First-principles data

Task: estimate the r²SCAN+rVV10 result for ZrRuS4 (Pnma, no. 62) (spin-unpolarized).
Answer: atomic volume 18.7 A^3/atom

Q: What does r²SCAN+rVV10 give for Zr3CO4 (P42/mmc, no. 131)?
A: The atomic volume is 13.0 A^3/atom.

Task: estimate the r2SCAN result for Y2Fe2GaGe2Si (P1).
Answer: atomic volume 17.8 A^3/atom

Q: What does r2SCAN give for Mg3W5Ag2 (P4/nmm, no. 129)?
A: The atomic volume is 17.4 A^3/atom.

Q: What does r2SCAN give for Ba7B38O6 (R-3, no. 148)?
A: The atomic volume is 11.1 A^3/atom.

Q: What does r2SCAN give for W3Re5C8 (P-6m2, no. 187)?
A: The atomic volume is 10.1 A^3/atom.

Task: estimate the r²SCAN+rVV10 result for NbAsO3 (P21, no. 4).
Answer: atomic volume 14.4 A^3/atom

Q: What does r2SCAN give for VPd5 (P4/mmm)?
A: The atomic volume is 14.7 A^3/atom.

Q: What does r²SCAN+rVV10 give for Al2TiS4 (Pmmn)?
A: The atomic volume is 18.0 A^3/atom.

Q: What does PBEsol give for Bi2Te3 (bismuth(III) telluride) (R-3m, no. 166)?
A: The atomic volume is 33.6 A^3/atom.
In experiments on it, the volume is 33.87 Å³/atom (diffraction).

Q: What does PBEsol give for Fe2CoRhAl4 (R-3m, no. 166)?
A: The atomic volume is 11.8 A^3/atom.

Q: What does r2SCAN give for Sr3La2As4 (Pnma) (no spin)?
A: The atomic volume is 29.7 A^3/atom.